First-principles data

LaBiO2Br2 in P2_1/m by r²SCAN, of the electrons alone, at long wavelengths → double refraction 0.197, optical index n 2.211
SrRhIO6 in P312 by r²SCAN, of the electrons alone → double refraction 0.495, optical index n 2.097
NaSi3BO8 in P-1 by r²SCAN, of the electrons alone, at long wavelengths → double refraction 0.014, optical index n 1.572; vs lab value: refractive index 1.554 (at 589 nm, least principal value, immersion on a universal stage in white light)
AgSbS2 in R-3m by r²SCAN, of the electrons alone, at long wavelengths → double refraction 0.690, optical index n 4.301; vs lab value: AgSbS2 (miargyrite, C2/c): size of the birefringence 0.45 (at 589 nm)